{"formula": "Y3AlN4", "sg": "P-43m", "case": "neutral N vacancy, 32-atom cell", "xc": "r²SCAN", "remark": "doubtful", "total spin moment per cell [Bohr magnetons]": 0.334, "max. atomic spin moment ms [Bohr magnetons]": 0.016}
{"formula": "hexagonal Ta₂N", "sg": "P3̄1m", "case": "neutral missing N atom (v_N) (site 1 of 2), cell size N_atoms = 27", "xc": "PBEsol", "mean radial displacement of the defect's first coordination shell (positive outward) [angstrom]": -0.004, "maximum change in position of a host atom [angstrom]": 0.019}
{"formula": "Ni3S2", "sg": "R32", "case": "(10-11) surface, 4.1 Å film", "xc": "PET-OMat-S (machine-learned potential)", "surface formation energy [J/m^2]": 0.8}
{"formula": "ordered Cu₃Sn₀.₅Ge₀.₅", "sg": "Pmm2", "case": "neutral missing Sn atom (v_Sn), 32-atom supercell, elemental reference states", "xc": "r²SCAN", "remark": "doubtful: it includes the strain energy of another functional's geometry", "formation energy [eV]": 1.2}
{"formula": "ThCr2Si2-type BaRu₂As₂", "sg": "I4/mmm", "case": "(101)-oriented surface, film thickness 11.9 Å", "xc": "PBE", "DOS within ~0.2 eV of EF [states/eV per atom]": 0.669}
{"formula": "CuZn", "sg": "R3̄m", "xc": "PBEsol", "cell volume per atom [Å^3/atom]": 12, "measured": "CuZn (Pm-3m): volume 12.77 Å³/atom (diffraction)"}
{"formula": "hexagonal GaN", "case": "substitutional O on the N site (O_N), substituted fraction x = 1/18", "xc": "PBE", "unit-cell edge length a [angstrom]": 3.231, "lattice constant c [angstrom]": 5.274, "mean distance between the dopant and its 4 nearest neighbours [angstrom]": 2.054, "atomic volume change ΔΩ/Ω0 [%]": 1.584}
{"formula": "SnO2", "case": "P substituting for O in a sheet, 4.17% P", "xc": "PBEsol", "remark": "doubtful", "ionisation energy [eV]": 7.3}
{"formula": "ordered Ta₀.₂₅Nb₀.₇₅P", "sg": "C2", "xc": "PBEsol", "cell volume per atom [Å^3/atom]": 16}
{"formula": "ε-FeSi", "sg": "P213", "xc": "r²SCAN", "remark": "doubtful: it includes the strain energy of another functional's geometry", "formation enthalpy [eV atom⁻¹]": -0.3, "measured": "formation enthalpy -80.3 kJ/mol (298 K)"}
{"formula": "α-MoSi₂", "case": "neutral missing Si atom (v_Si), cell size N_atoms = 27", "xc": "PBEsol", "DOS within ~0.4 eV of EF [states/eV per atom]": 0.377}
{"formula": "GaAlO₃", "sg": "R3̄", "case": "(112̄0)-oriented surface, film thickness 4.9 Å", "xc": "r²SCAN", "calculated lowest direct bandgap [eV]": 2.758, "measured": "GaAlO3 (alloy, R-3c): band gap 6.45 eV (film, XPS energy-loss onset)"}
{"formula": "ZrO2", "sg": "P42/nmc", "case": "(100) surface, 7.2 Å film", "xc": "PBE", "remark": "doubtful: it includes the strain energy of another functional's geometry", "surface formation energy [J/m^2]": 0.9, "measured": "ZrO2 (tetragonal, P42/nmc): mean surface energy 0.9 J/m² (nanostructure, surface enthalpy, nanocrystalline samples, area from XRD crystallite size, oxide melt solution calorimetry)"}
{"formula": "LiCdSn", "sg": "P6₃/mmc", "case": "(112̄0)-oriented surface, film thickness 7.2 Å", "xc": "PET-MAD-S 1.6 (machine-learned potential)", "surface formation energy [J/m^2]": 0.6}
{"formula": "ordered Sc₂Hf₀.₅Zr₀.₅O₅", "sg": "Pm", "case": "neutral Hf self-interstitial (Hfᵢ), cell size N_atoms = 32", "xc": "PBEsol", "total spin moment per cell [Bohr magnetons]": 1.915, "max. atomic spin moment ms [Bohr magnetons]": 0.265}
{"formula": "Ge₂BiSb₃Te₈", "sg": "Pm", "case": "neutral Ge self-interstitial (Geᵢ), cell size N_atoms = 28", "xc": "PBEsol", "maximum change in position of a host atom [angstrom]": 0.514}
{"formula": "ZnSnN₂", "sg": "R3m", "case": "(112̄0)-oriented surface, film thickness 6.8 Å", "xc": "LDA", "calculated lowest direct bandgap [eV]": 0.250}
{"formula": "Sc5Ta5Ge6", "sg": "Pm", "xc": "PBE", "DOS within ~0.4 eV of EF [states/eV per atom]": 0.643}
{"formula": "Pb₂SnTiO₆", "sg": "I4/m", "case": "(100)-oriented surface, film thickness 11.4 Å", "xc": "PBE", "surface formation energy [J/m^2]": 0.8}
{"formula": "TiMoGe₂", "sg": "P6̄m2", "case": "(010)-oriented surface, film thickness 6.1 Å", "xc": "r²SCAN", "workfunction [eV]": 3.8}
{"formula": "ordered Mg₀.₅Zn₀.₅GeO₃", "sg": "R3", "case": "substitutional Au on the Zn site (Au_Zn), substituted fraction x = 1/4", "xc": "PBEsol", "ΔE_sub [eV]": 5.1}
{"formula": "CoCuSbAs", "sg": "P3m1", "case": "(112̄0)-oriented surface, film thickness 5.7 Å", "xc": "PBE", "remark": "doubtful: it includes the strain energy of another functional's geometry", "surface formation energy [J/m^2]": 1.2}
{"formula": "W₂MoSi₆", "sg": "C222", "case": "(001)-oriented surface, film thickness 6.6 Å", "xc": "PBEsol", "surface formation energy [J/m^2]": 2.3}
{"formula": "NiH", "sg": "Fm3̄m", "case": "(110)-oriented surface, film thickness 11.7 Å", "xc": "PBEsol", "workfunction [eV]": 4.6}
{"formula": "MoWCr2Si8", "sg": "P-1", "xc": "MACE-MPA-0 (machine-learned potential)", "Hill-averaged shear modulus GH [GPa]": 164.3, "aggregate Young's modulus Y (VRH) [GPa]": 398.6, "largest normal-mode wavenumber at the simulation cell's Brillouin-zone center [cm⁻¹]": 413.0, "WCrSi₄–MoCrSi₄ mixing energy (C2/m endmembers as reference) [meV atom⁻¹]": 2.006, "Poisson's ratio (Voigt–Reuss–Hill average)": 0.212, "polycrystalline longitudinal elastic wave velocity vl [km s⁻¹]": 8.302}
{"formula": "Ti₂CN", "sg": "P1̄", "case": "neutral missing Ti atom (v_Ti) (next to 4 C and 2 N), cell size N_atoms = 32", "xc": "r²SCAN", "DOS within ~0.4 eV of EF [states/eV per atom]": 0.213}
{"formula": "4H-SiC", "sg": "P6₃mc", "case": "(101̄0)-oriented surface, film thickness: 10.7 Å, termination: H", "xc": "LDA", "ionisation energy [eV]": 5.2}
{"formula": "Ba₃Zr₂Nb₂O₁₂", "sg": "R3̄m", "xc": "SevenNet-l3i5 (machine-learned potential)", "formation enthalpy [eV atom⁻¹]": -3.0}
{"formula": "cubic PdSe₂", "case": "neutral Se-on-Pd antisite defect (Se_Pd), cell size N_atoms = 24", "xc": "PBE", "mean radial displacement of the defect's first coordination shell (positive outward) [angstrom]": 0.148, "maximum change in position of a host atom [angstrom]": 0.149}
{"formula": "ilmenite-type LiTaO₃", "xc": "PBEsol", "mean clamped-ion dielectric constant": 4.226, "measured": "LiTaO3 (R3c): electronic permittivity 4.75 (single crystal, at 500 nm, along c, square of index near 500 nm, not long-wavelength limit)"}
{"formula": "Hf₅C₂N₃", "sg": "C2/m", "case": "neutral B interstitial (Bᵢ), 30-atom supercell, elemental reference states", "xc": "r²SCAN", "remark": "doubtful: it includes the strain energy of another functional's geometry", "formation energy [eV]": 4.1}
{"formula": "W₂TiVO₈", "sg": "Cmmm", "xc": "PBE", "remark": "doubtful; without LO-TO splitting", "maximum zone-center phonon frequency (no LO-TO splitting) [cm⁻¹]": 742}